DFT-PBEsol gives the (101) surface of EuFe2As2 (I4/mmm) (7.4 Å film) a magnetization M of 1.8 μ_B/atom. optB88-vdW predicts that a neutral missing Hf atom (V_Hf) (site 1 of 4) in HfSSe (P3m1, no. 156) (vs. pure elements, 36 atoms/cell) (remark: doubtful: it includes the strain energy of another functional's geometry) has an energy of formation of 7.7 eV. RPBE gives a neutral H vacancy in LuSH (P4/nmm) (24-atom cell) (remark: doubtful: the moment doesn't fit the electron count, so bands are partly filled on this k-mesh) a total magnetic moment per cell of 0.852 μB and a largest local spin magnetic moment μ_spin of 0.039 μB. SevenNet-l3i5+D3(BJ) (machine-learned potential) predicts that InAlO3 (R3c, no. 161) has a VRH shear modulus G of 97.26 GPa, a VRH Young's modulus of 245.8 GPa, an elastic constant C11 of 363.1 GPa, an elastic constant C12 of 151.6 GPa, an elastic constant C13 of 86.81 GPa and an elastic constant C33 of 240.1 GPa. DFT (LDA) predicts that a slab model of the (110) surface of mercury(II) sulfide (approx. thickness 10 Å, Se instead of the outermost S) has a CBM depth below vacuum of 5.1 eV. PW91 predicts that the chalcopyrite AGS (110) surface (I-42d, no. 122) (t_film = 4.1 Å) has a valence band maximum below the vacuum level of 6.3 eV. DFT-PBE gives a Co atom occupying a Mn lattice site (Co_Mn) (site 1 of 2) in Fe3Mn3Ge2 (Amm2, no. 38) (Co doping level: 16.7%) a DOS within ~0.4 eV of EF of 0.941 states/eV per atom, a spin polarization near the Fermi level of 2.53 %, a total magnetic moment per cell of 21.24 μB and a largest local spin magnetic moment μ_spin of 2.027 μB. r²SCAN+rVV10 predicts that the NiCoFeMn (110) surface (Pmm2, no. 25) (t_film = 4.0 Å) has a magnetization M of 2.3 μ_B/atom. DFT-HSE06 gives TiZr2SiO8 (C2/m) a theoretical band gap of 3.0 eV. PBE+U gives the In2Cu3ScO6 (010) surface (C2/m, no. 12) (t_film = 14.8 Å) (remark: doubtful: it includes the strain energy of another functional's geometry) a specific surface energy of 1.0 J m⁻². PBE+D3(BJ) gives Hg2SiO4 (Fddd) an enthalpy of formation of -1.4 eV/atom. PBEsol+D3(BJ) predicts that the (110) surface of AuAlGa (F-43m) (8.5 Å film) has a DOS within ~0.2 eV of EF of 0.446 states/eV per atom. DFT-PBE gives a F atom occupying an O lattice site (F_O) in nickel monoxide (R-3m, no. 166) (1/14 substitution) a theoretical maximum gap around the Fermi energy of 1.023 eV and a theoretical E_LUMO − E_HOMO of 0.000 eV. When undoped NiO (R-3m) is measured, the band gap is 4.0 eV (powder, O K-edge x-ray emission and absorption). DFT-PBE predicts that Ti2N2O (Cc, no. 9) has a theoretical Eg (direct) of 1.475 eV. MACE-MPA-0 (machine-learned potential) gives a neutral Mg vacancy in Mg4SnPbO8 (F-43m) (28-atom cell, from the pure elements) an energy of formation of 8.5 eV. DFT-PBEsol predicts that the CsCl-type ruthenium monosilicide (110) surface (Pm-3m, no. 221) (t_film = 4.1 Å) has a mean NN distance of 2.456 Å, a height difference between the highest and lowest nuclei in the film of 1.998 Å and a minimum interatomic distance of 2.456 Å. PBE+D3(BJ) gives a freestanding sheet of ordered In0.5Ga0.5S0.5Se0.5 (P3m1, no. 156) (4L) a cleavage energy of 0.3 J m⁻². MACE-MPA-0 (machine-learned potential) predicts that PbCsI2Br perovskite (P4/mmm, no. 123) (remark: doubtful: the cell and its end members may not have kept one structure) has a CsPbBr3–CsPbI3 mixing energy (Pm-3m endmembers as reference) of -1.365 meV/atom. DFT-r2SCAN predicts that the D022 vanadium trialuminide (100) surface (I4/mmm, no. 139) (t_film = 3.7 Å) (remark: doubtful: it includes the strain energy of another functional's geometry) has a specific surface energy of 2.0 J m⁻². DFT-PBE gives ZrBaPI (R3m, no. 160) an average Fermi velocity of 2.120 10⁵ m/s. DFT-PBE gives the rutile vanadium(IV) oxide (100) surface (P4_2/mnm, no. 136) (t_film = 9.2 Å) a specific surface energy of 0.5 J m⁻². DFT-r2SCAN predicts that the stannite copper cadmium germanium selenide (100) surface (I-42m, no. 121) (t_film = 5.7 Å) has a valence band maximum below the vacuum level of 5.4 eV. DFT-PBEsol predicts that a slab model of the (0001) surface of Co2Fe3 (approximately 8 Å thick, {111} in cubic notation) has a magnetization M of 2.3 μ_B/atom. DFT-PBEsol predicts that a neutral Se-on-Cu antisite (Se_Cu) (site 1 of 3) in NiCuSe2 (P3m1, no. 156) (vs. pure elements, 36 atoms/cell) has an energy of formation of 0.9 eV.